B2 TiRu [Pm$\bar{3}$m], -2.4% biaxial strain in the (001) plane
functional: PET-OMAD-S (machine-learned potential)
lowest optical phonon at the zone centre (negative if imaginary): 232.5 cm⁻¹

Ti$_{2}$CSn MAX phase [P6$_{3}$/mmc], +1.6% biaxial strain in the (0001) plane, other dimensions held
functional: DFT (PBEsol)
lowest optical phonon at the zone centre (negative if imaginary): 67.79 cm⁻¹

CsSnI$_{2}$Br perovskite [P4/mmm], -0.75% uniaxial strain along [100]
functional: DFT (PBEsol)
lowest optical phonon at the zone centre (negative if imaginary): -89.58 cm⁻¹

Nb$_{2}$SnO$_{6}$ [P$\bar{3}$m1]
functional: DFT (PBEsol)
lowest optical phonon at the zone centre (negative if imaginary): -40.48 cm⁻¹

STO [R3m]
functional: DFT (PBEsol)
remark: doubtful
lowest optical phonon at the zone centre (negative if imaginary): 67.84 cm⁻¹

MgZnSi2O6 [R3]
functional: DFT (r2SCAN)
lowest optical phonon at the zone centre (negative if imaginary): 158.2 cm⁻¹

NaLiC2 [Imm2], +1% biaxial strain in the (010) plane
functional: PBE+D4
remark: doubtful
lowest optical phonon at the zone centre (negative if imaginary): 182.4 cm⁻¹

zincblende zinc sulphide, +1% uniaxial strain along [111]
functional: DFT (PBEsol)
lowest optical phonon at the zone centre (negative if imaginary): 275.9 cm⁻¹
mean electronic relative permittivity: 6.068
long-wavelength refractive index (mean over directions): 2.463
birefringence (extraordinary less ordinary index): 0.016
measured: unstrained ZnS (sphalerite, F-43m): refractive index 2.37 (at 589 nm, mineral); unstrained ZnS (wurtzite, P63mc): size of the birefringence 0.02; unstrained ZnS (zincblende, F-43m): electronic permittivity 5.07

ordered W$_{0.5}$Mo$_{0.5}$O$_{2}$ [P$\bar{6}$m2], -0.5% uniaxial strain along [1-100]
functional: PBE+D3(BJ)
lowest optical phonon at the zone centre (negative if imaginary): 23.98 cm⁻¹

ScAlN2 [P4/mmm], +2% uniaxial strain along [100]
functional: RPBE
lowest optical phonon at the zone centre (negative if imaginary): -41.22 cm⁻¹

omeiite (OsAs$_{2}$) [Pnnm], +1% biaxial strain in the (010) plane
functional: MACE-MPA-0 (machine-learned potential)
lowest optical phonon at the zone centre (negative if imaginary): 114.6 cm⁻¹

ordered In$_{0.5}$Ga$_{0.5}$As [P3m1], +1.6% biaxial strain in the (0001) plane, other dimensions held
functional: DFT (r2SCAN)
lowest optical phonon at the zone centre (negative if imaginary): 39.33 cm⁻¹

WMoSi4 [P2]
functional: SevenNet-0 (machine-learned potential)
lowest optical phonon at the zone centre (negative if imaginary): 65.12 cm⁻¹

Ga3AlAs4 [Pmm2], +2% biaxial strain in the (100) plane
functional: PET-OMAD-S (machine-learned potential)
lowest optical phonon at the zone centre (negative if imaginary): 68.34 cm⁻¹

aluminum antimonide [F$\bar{4}$3m], -2% uniaxial strain along [111]
functional: DFT (PBE)
lowest optical phonon at the zone centre (negative if imaginary): 306.9 cm⁻¹

PbZrO3 [P4mm]
functional: rev-vdW-DF2
lowest optical phonon at the zone centre (negative if imaginary): -54.08 cm⁻¹

antimony sulfide [C2/m]
functional: r2SCAN+D3(BJ)
lowest optical phonon at the zone centre (negative if imaginary): 37.90 cm⁻¹
mean electronic relative permittivity: 9.448
long-wavelength refractive index (mean over directions): 3.074
measured: Sb2S3 (Pnma): electronic permittivity 9.5 (along c, 320 K, infrared reflectance); Sb2S3 (amorphous): refractive index 2.943 (at 800 nm, ellipsometry)

SbAlP2 [R3m]
functional: PET-OMat-S (machine-learned potential)
lowest optical phonon at the zone centre (negative if imaginary): 59.23 cm⁻¹

ordered Ge$_{0.5}$Si$_{0.5}$O$_{2}$ [C222$_{1}$], -1% biaxial strain in the (010) plane
functional: MACE-MPA-0 (machine-learned potential)
lowest optical phonon at the zone centre (negative if imaginary): 52.58 cm⁻¹

CeCuBi [F$\bar{4}$3m]
functional: PET-OMat-S (machine-learned potential)
lowest optical phonon at the zone centre (negative if imaginary): 112.7 cm⁻¹

In$_{2}$GaPAs$_{2}$ [Imm2], +0.5% biaxial strain in the (100) plane
functional: MACE-MPA-0 (machine-learned potential)
lowest optical phonon at the zone centre (negative if imaginary): 57.38 cm⁻¹

Pt2Ni2SiGe3 [Pm]
functional: SevenNet-0 (machine-learned potential)
lowest optical phonon at the zone centre (negative if imaginary): 36.54 cm⁻¹

YAlO3 [R-3c]
functional: DFT (PBEsol)
lowest optical phonon at the zone centre (negative if imaginary): 12.66 cm⁻¹
mean electronic relative permittivity: 4.278
long-wavelength refractive index (mean over directions): 2.068
birefringence (extraordinary less ordinary index): -0.048
measured: YAlO3 (Pnma): size of the birefringence 0.017 (single crystal, at 589 nm); YAlO3 (orthorhombic distorted perovskite (Pbnm), Pnma): electronic permittivity 3.7 (single crystal, along c, 300 K, spectroscopic ellipsometry); YAlO3 (perovskite): refractive index 1.94 (emission peak 347 nm)

rocksalt vanadium carbide [Fm$\bar{3}$m], +2% biaxial strain in the (001) plane, other dimensions held
functional: rev-vdW-DF2
lowest optical phonon at the zone centre (negative if imaginary): 489.7 cm⁻¹

zinc tin nitride [R3m]
functional: PET-OMAD-S+D3(BJ) (machine-learned potential)
lowest optical phonon at the zone centre (negative if imaginary): 87.81 cm⁻¹

sodium niobate [Amm2]
functional: DFT (PBEsol)
lowest optical phonon at the zone centre (negative if imaginary): 54.55 cm⁻¹
mean electronic relative permittivity: 5.349
long-wavelength refractive index (mean over directions): 2.313

MgZnO2 [Cm], at 3 GPa
functional: rigid-ion Morse (force field)
lowest optical phonon at the zone centre (negative if imaginary): 121.5 cm⁻¹

Fe$_{5}$Co$_{3}$Pt$_{2}$ [R$\bar{3}$m]
functional: EAM (force field)
lowest optical phonon at the zone centre (negative if imaginary): 92.06 cm⁻¹

rubidium bromide [P6$_{3}$/mmc]
functional: DFT (PBE)
lowest optical phonon at the zone centre (negative if imaginary): 33.76 cm⁻¹
mean electronic relative permittivity: 2.128
long-wavelength refractive index (mean over directions): 1.459
birefringence (extraordinary less ordinary index): 0.044
measured: RbBr (NaCl structure, Fm-3m): refractive index 1.5528 (at 589 nm, 298 K); RbBr (phase not stated): electronic permittivity 2.34 (4 K)

Ba$_{2}$ScTaO$_{6}$ [P4/mmm]
functional: SevenNet-l3i5 (machine-learned potential)
lowest optical phonon at the zone centre (negative if imaginary): -122.3 cm⁻¹

zinc oxide [P4/nmm]
functional: PBE+D3(BJ)
lowest optical phonon at the zone centre (negative if imaginary): -200.4 cm⁻¹

ordered Ti$_{0.5}$Hf$_{0.5}$O$_{2}$ [Pnc2]
functional: DFT (PBEsol)
lowest optical phonon at the zone centre (negative if imaginary): 109.3 cm⁻¹
mean electronic relative permittivity: 5.810
long-wavelength refractive index (mean over directions): 2.410
measured: Ti0.5Hf0.5O2 (orthorhombic, Pbcn): refractive index 2.08 (film, at 550 nm, as deposited, XPS Hf:Ti 0.48:0.52)